FeAg2MgF7 (space group #46); PBE+U; a-axis length 10.46 Å; cell parameter along the b axis 7.866 Å; c 7.401 Å
PtIr (space group #166); DFT (LDA); a-axis length 2.741 Å; c 13.28 Å; D_calc 22.32 g/cm^3; avg. NN distance r_NN 2.721 Å
ordered Rb0.5Na0.5LiCl3 (space group #123), at 4.5 GPa; DFT-PBEsol; a-axis length 4.623 Å; c 9.183 Å; D_calc 2.835 g/cm^3; avg. NN distance r_NN 2.478 Å
HfFeGe (space group P-62m); DFT-PBEsol; a-axis length 6.438 Å; c 3.685 Å; D_calc 11.56 g/cm^3; avg. NN distance r_NN 2.514 Å; smallest first-neighbour distance of iron 2.401 Å; first-shell Fe bond distance (max.) 2.972 Å [expt.: a = 6.57 Å (Guinier powder X-ray diffraction)]
AlGa2N3 (space group #156), +1.6% uniaxial strain along [0001]; DFT-PBEsol; a-axis length 3.144 Å; c 7.842 Å; D_calc 5.157 g/cm^3; avg. NN distance r_NN 1.926 Å; smallest first-neighbour distance of gallium 1.941 Å; first-shell Ga bond distance (max.) 1.977 Å
V2O5, sheet, +1.2% uniaxial strain along a shortest lattice vector; DFT-PBE; a-axis length 3.629 Å; cell parameter along the b axis 11.18 Å; avg. NN distance r_NN 1.703 Å; distance between the outermost atomic planes 4.498 Å; smallest first-neighbour distance of oxygen 1.578 Å; first-shell O bond distance (max.) 2.002 Å
In2Fe2Ba4O9 (space group #69); PBE+U; a-axis length 8.456 Å; cell parameter along the b axis 8.711 Å; c 16.16 Å
potassium hexabromoselenate (K2SeBr6) (space group #225); DFT-PBEsol; a-axis length 10.35 Å; D_calc 3.814 g/cm^3; avg. NN distance r_NN 2.808 Å; smallest first-neighbour distance of potassium 3.659 Å; first-shell K bond distance (max.) 3.659 Å [expt.: a = 10.36 Å (K2PtCl6 type)]
ordered CdS0.25Se0.5Te0.25 (space group #156), P3m1 order with 20% unlike pairs; DFT-PBEsol; a-axis length 4.329 Å; c 14.18 Å; D_calc 5.536 g/cm^3; avg. NN distance r_NN 2.619 Å
SnGaFe6 (space group #187), spins ferromagnetic; DFT-PBEsol; a-axis length 5.240 Å; c 4.204 Å; D_calc 8.697 g/cm^3; avg. NN distance r_NN 2.503 Å
ordered Ge0.75Si0.25 (space group #156); DFT-PBE; a-axis length 4.012 Å; c 13.17 Å; D_calc 4.450 g/cm^3; avg. NN distance r_NN 2.450 Å
ReSTe (space group R3m), +1% biaxial strain in the (0001) plane; r²SCAN+D3(BJ); a-axis length 3.312 Å; c 19.73 Å; D_calc 9.196 g/cm^3; avg. NN distance r_NN 2.495 Å; smallest first-neighbour distance of rhenium 2.363 Å; first-shell Re bond distance (max.) 2.363 Å
Au3CuSn4 (space group P2/m); DFT (r2SCAN); a-axis length 5.455 Å; cell parameter along the b axis 4.323 Å; c 7.441 Å; D_calc 10.69 g/cm^3; avg. NN distance r_NN 2.743 Å; interaxial angle β in the conventional cell 90.33 degrees
zirconia (ZrO2) (space group #137), -0.5% uniaxial strain along [110]; DFT-PBE; a-axis length 3.614 Å; c 5.287 Å; D_calc 5.925 g/cm^3; avg. NN distance r_NN 2.075 Å; smallest first-neighbour distance of oxygen 2.075 Å; first-shell O bond distance (max.) 2.075 Å [expt.: unstrained ZrO2 (tetragonal, P42/nmc): a = 5.11 Å (face-centred fluorite-type cell), density 6.1 g/cm³ (theoretical density)]
ordered SnZr0.5Ti0.5O3 (space group #25), -1.5% uniaxial strain along [010]; DFT (r2SCAN); a-axis length 3.958 Å; cell parameter along the b axis 7.729 Å; c 4.507 Å; D_calc 5.691 g/cm^3; avg. NN distance r_NN 1.993 Å; smallest first-neighbour distance of oxygen 1.723 Å
cesium strontium bromide (CsSrBr3) (space group #62), +3% biaxial strain in the (001) plane; DFT-PBE; a-axis length 8.808 Å; cell parameter along the b axis 12.27 Å; c 8.014 Å; D_calc 3.529 g/cm^3; avg. NN distance r_NN 3.210 Å; smallest first-neighbour distance of cesium 3.743 Å